MnRhPdSn (F-43m), at 15 GPa by WC -> density of states N(E) averaged over approximately E_F ± 0.2 eV 0.600 states/eV per atom, Fermi-surface average of v_F 5.001 10⁵ m/s, spin polarisation in the vicinity of the Fermi level -22.57 %, maximum local spin moment 3.671 μB
ordered Sn0.375Si0.125Ge0.5 (#215) by WC (remark: doubtful) -> density of states N(E) averaged over approximately E_F ± 0.2 eV 0.026 states/eV per atom
alpha-MoB2 (P6/mmm), -2% biaxial strain in the (0001) plane by r2SCAN -> density of states N(E) averaged over approximately E_F ± 0.2 eV 0.479 states/eV per atom, Fermi-surface average of v_F 6.665 10⁵ m/s, strain energy per atom 12.15 meV per atom, mean in-plane stress σ_∥ (positive = tensile) -11.77 GPa
HfZrNbN3 (P3m1) by PBE -> density of states N(E) averaged over approximately E_F ± 0.2 eV 0.365 states/eV per atom
NiCo4Rh2 (#44), -2.4% isotropic strain within the (100) plane by optB86b-vdW -> density of states N(E) averaged over approximately E_F ± 0.2 eV 1.361 states/eV per atom, spin polarisation in the vicinity of the Fermi level -32.53 %, maximum local spin moment 1.699 μB
Ag3In4 (I4/mmm) by PBE -> density of states N(E) averaged over approximately E_F ± 0.2 eV 0.322 states/eV per atom
Ba2FeNbO6 (P4/mmm), +3.6% uniaxial strain along [001], other dimensions held by AM05+U (remark: not the ground state) -> density of states N(E) averaged over approximately E_F ± 0.2 eV 0.040 states/eV per atom, spin polarisation in the vicinity of the Fermi level 22.35 %, maximum local spin moment 4.249 μB
body-centered tetragonal In by AM05 -> density of states N(E) averaged over approximately E_F ± 0.2 eV 0.438 states/eV per atom, Fermi-surface average of v_F 15.03 10⁵ m/s
TiAlCN (#123) by LAK -> density of states N(E) averaged over approximately E_F ± 0.2 eV 0.045 states/eV per atom
RuHfCa2O6 (#12), at the lattice parameters of Sr2HfRuO6 by PBEsol -> density of states N(E) averaged over approximately E_F ± 0.2 eV 0.317 states/eV per atom, spin polarisation in the vicinity of the Fermi level -99.38 %, maximum local spin moment 1.403 μB
Pt4SiGe (P-6m2), on the lattice of Ni4SiGe by PBE -> density of states N(E) averaged over approximately E_F ± 0.2 eV 0.375 states/eV per atom
VCrO4 (#65) by PBE -> density of states N(E) averaged over approximately E_F ± 0.2 eV 0.359 states/eV per atom, spin polarisation in the vicinity of the Fermi level 98.10 %, maximum local spin moment 2.311 μB; vs experiment: VCrO4 (Cmcm): ordered moment 2.1 μB (powder, for Cr, 4.2 K, low-resolution neutron diffraction)
NiCu7 (C2/m), +2.4% biaxial strain in the (001) plane, other dimensions held by LDA -> density of states N(E) averaged over approximately E_F ± 0.2 eV 0.366 states/eV per atom, strain energy per atom 17.20 meV per atom, mean in-plane stress σ_∥ (positive = tensile) 9.976 GPa
ReSSe (P63mc), at 1 GPa by LDA -> density of states N(E) averaged over approximately E_F ± 0.2 eV 0.888 states/eV per atom
NiAs-type BiPt by r2SCAN -> density of states N(E) averaged over approximately E_F ± 0.2 eV 0.436 states/eV per atom, Fermi-surface average of v_F 9.425 10⁵ m/s
GeNiSi (#216) by RPBE -> density of states N(E) averaged over approximately E_F ± 0.2 eV 0.353 states/eV per atom, Fermi-surface average of v_F 7.493 10⁵ m/s
NiLa2SiO6 (#123) by r2SCAN (remark: not the ground state) -> density of states N(E) averaged over approximately E_F ± 0.2 eV 0.040 states/eV per atom, spin polarisation in the vicinity of the Fermi level -33.24 %, maximum local spin moment 1.609 μB
ordered Ni2Ge1.5Si1.5 (#187) by LDA -> density of states N(E) averaged over approximately E_F ± 0.2 eV 0.303 states/eV per atom
CdAsTe3 (#12), -3% isotropic strain within the (001) plane by rev-vdW-DF2 -> density of states N(E) averaged over approximately E_F ± 0.2 eV 0.287 states/eV per atom
Ni3Pd3Sn2 (Pmm2) by PBEsol -> density of states N(E) averaged over approximately E_F ± 0.2 eV 0.551 states/eV per atom
PdFeHfSi2 (#119) by WC -> density of states N(E) averaged over approximately E_F ± 0.2 eV 0.526 states/eV per atom
Ga5CoTi (#123), +2% strain applied along the [001] axis by PBE -> density of states N(E) averaged over approximately E_F ± 0.2 eV 0.412 states/eV per atom, strain energy per atom 2.421 meV per atom, tension-positive uniaxial stress 2.674 GPa
Ni2CoW (#216) by rSCAN -> density of states N(E) averaged over approximately E_F ± 0.2 eV 1.078 states/eV per atom, Fermi-surface average of v_F 2.121 10⁵ m/s
RuNiPtSi6 (#44) by r2SCAN -> density of states N(E) averaged over approximately E_F ± 0.2 eV 0.232 states/eV per atom
TaSi4C5 (#156), +1.5% biaxial strain in (0001), no Poisson relaxation by GFN1-xTB (tight binding) -> density of states N(E) averaged over approximately E_F ± 0.2 eV 0.342 states/eV per atom, strain energy per atom 7.112 meV per atom, mean in-plane stress σ_∥ (positive = tensile) 6.380 GPa
B2 NiAl (Pm-3m) by WC+SOC -> density of states N(E) averaged over approximately E_F ± 0.2 eV 0.403 states/eV per atom
ordered NiGe0.5Si0.5 (#25), -1% strain applied along the [100] axis by PBE -> density of states N(E) averaged over approximately E_F ± 0.2 eV 0.321 states/eV per atom, Fermi-surface average of v_F 5.772 10⁵ m/s, strain energy per atom 0.099 meV per atom, tension-positive uniaxial stress -0.089 GPa
CrTe (#225) by r2SCAN -> density of states N(E) averaged over approximately E_F ± 0.2 eV 0.369 states/eV per atom, Fermi-surface average of v_F 7.644 10⁵ m/s, spin polarisation in the vicinity of the Fermi level 100 %, Hill-averaged shear modulus G_H 34.07 GPa, VRH Young's modulus 87.01 GPa, elastic constant C11 139.7 GPa
AlTiBi2O6 (#225), pressurized to 9 GPa by revTPSS (remark: doubtful) -> density of states N(E) averaged over approximately E_F ± 0.2 eV 0.323 states/eV per atom
antiperovskite GaMn3C by PBE -> density of states N(E) averaged over approximately E_F ± 0.2 eV 0.761 states/eV per atom, spin polarisation in the vicinity of the Fermi level -40.02 %, Hill-averaged shear modulus G_H 120.8 GPa, VRH Young's modulus 304.9 GPa, elastic constant C11 439.5 GPa, elastic constant C12 100.1 GPa
orthorhombic NiGe (Pnma), +1.12% shear strain between [001] and [010] by PBE (remark: doubtful: the k-mesh, or the interpolation on it, may be too coarse) -> density of states N(E) averaged over approximately E_F ± 0.2 eV 0.303 states/eV per atom
dhcp Al, pressurized to 3 GPa by rSCAN -> density of states N(E) averaged over approximately E_F ± 0.2 eV 0.360 states/eV per atom, Fermi-surface average of v_F 13.57 10⁵ m/s